Simulation summary

[r2SCAN] ZnCdO₂ in No. 115, (100) plane strained biaxially by -0.5%: average volume per atom = 13.8 Å3/atom
[PBE] LaYTi2O6 in P4/mmm: theoretical density = 5.780 g/cm3, mean nearest-neighbour distance = 2.120 Å, length of lattice vector a = 5.550 Å, lattice parameter c = 3.913 Å, Ti-site bond length averaged over the 6 nearest neighbours = 1.960 Å
[PBEsol] Mo3CrN4 in P-3m1, P3m1 order with 12% unlike pairs: length of lattice vector a = 2.800 Å, lattice parameter c = 10.99 Å, theoretical density = 8.810 g/cm3, mean nearest-neighbour distance = 2.106 Å
[MACE-MPA-0 (machine-learned potential)] NiRuSi₂ in No. 4 (remark: without LO-TO splitting): maximum zone-center phonon frequency (no LO-TO splitting) = 373 cm^-1
[GW (G₀W₀@PBEsol)] 2H-CuAlO2 in P63/mmc, at 15 GPa: calculated minimum direct energy gap = 3.422 eV
[PBEsol] β-SbO₂, -0.8% strain applied along the [001] axis: calculated energy gap = 2.21 eV [observed: unstrained SbO2 (Pna21): band gap = 3.26 eV (powder, UV-vis absorption at room temperature)]
[MACE-MPA-0 (machine-learned potential)] NiCo₂Fe in No. 123: incompressibility = 175 GPa
[LDA] In₃ClBr₂ in No. 187 (remark: doubtful): CBM effective mass = 0.38 m0